First-principles data

At the DFT (PBE) level, Nb2Pb3O8 in C2, no. 5 shows a mean atomic volume of 17.3 Å^3/atom.

According to DFT (PBE), AlGaNP in Pmm2, no. 25 (-0.5% (001) biaxial strain) has a mean atomic volume of 15.4 Å^3/atom.

At the DFT (PBEsol) level, tungsten mononitride in P63mc, no. 186 (uniaxially strained by +1% along [0001]) shows a mean atomic volume of 10.0 Å^3/atom. Experimentally, unstrained WN (P-6m2) has a volume of 10.23 Å³/atom (diffraction).

At the r2SCAN meta-GGA level, Ga2In3AlN6 in Amm2 shows a mean atomic volume of 11.0 Å^3/atom.

At the DFT (PBEsol) level, AlMg in R-3m, no. 166 (uniaxially strained by -3% along [1-100]) shows a mean atomic volume of 18.9 Å^3/atom.

According to MACE-MPA-0 (machine-learned potential), TiCsOSe in Pmm2, no. 25 has a mean atomic volume of 28.4 Å^3/atom.

According to PET-OMat-S (machine-learned potential), ordered Na0.5Li0.5NbO3 in R3, no. 146 (-3.6% (0001) biaxial strain) has a mean atomic volume of 11.4 Å^3/atom.

At the r2SCAN meta-GGA level, VTa3Se10 in Amm2, no. 38 (at 0.5 gigapascals) shows a mean atomic volume of 31.6 Å^3/atom.